PET-OMat-S (machine-learned potential) predicts that trigonal MoIrCuAl5 intermetallic [P3m1] has a cell volume per atom of 15.4 Å³ per atom.
HSE predicts that orthorhombic Rb2Cu2STe [Amm2] (+1.5% uniaxial strain along [010]) has a cell volume per atom of 35.9 Å³ per atom.
r²SCAN predicts that Zr2IrPt3Si4 [P-4m2] has a cell volume per atom of 16.0 Å³ per atom.
HSE06+D3 gives monoclinic zirconium trisulphide [P21/m] (-0.75% uniaxial strain along [001]) a cell volume per atom of 21.0 Å³ per atom.
PET-OMAD-S (machine-learned potential) gives Mg2Sc2Pd3Pt9 [Cm] (Cm order with 42% unlike pairs) a cell volume per atom of 15.1 Å³ per atom.
r²SCAN predicts that orthorhombic ordered Cd0.5Hg0.5S [Pna21] (+0.75% biaxial strain in the (001) plane) has a cell volume per atom of 25.9 Å³ per atom.
GGA-PBEsol gives BeSiP2 [Amm2] a cell volume per atom of 16.5 Å³ per atom.
MS-PBEl gives monoclinic tantalum platinum germanide TaPtGe [P21/m] a cell volume per atom of 16.0 Å³ per atom.
r²SCAN predicts that orthorhombic bismuth sulphide [Pccn] (+1.6% biaxial strain in the (001) plane) has a cell volume per atom of 30.2 Å³ per atom. When unstrained Bi2S3 (Pnma) is measured, the volume is 25.35 Å³/atom (diffraction).
r²SCAN gives orthorhombic niobium zirconium boride NbZrB2 [Amm2] a cell volume per atom of 12.5 Å³ per atom.
MEAM (force field) gives tetragonal Pd7Al intermetallic [I4/mmm] (-1.6% biaxial strain in the (001) plane) a cell volume per atom of 14.2 Å³ per atom.
PET-OMAD-S (machine-learned potential) gives tetragonal potassium indium selenide KInSe2 [I-42d] a cell volume per atom of 32.1 Å³ per atom. As measured, KInSe2 (C2/c) has a volume of 31.17 Å³/atom (diffraction).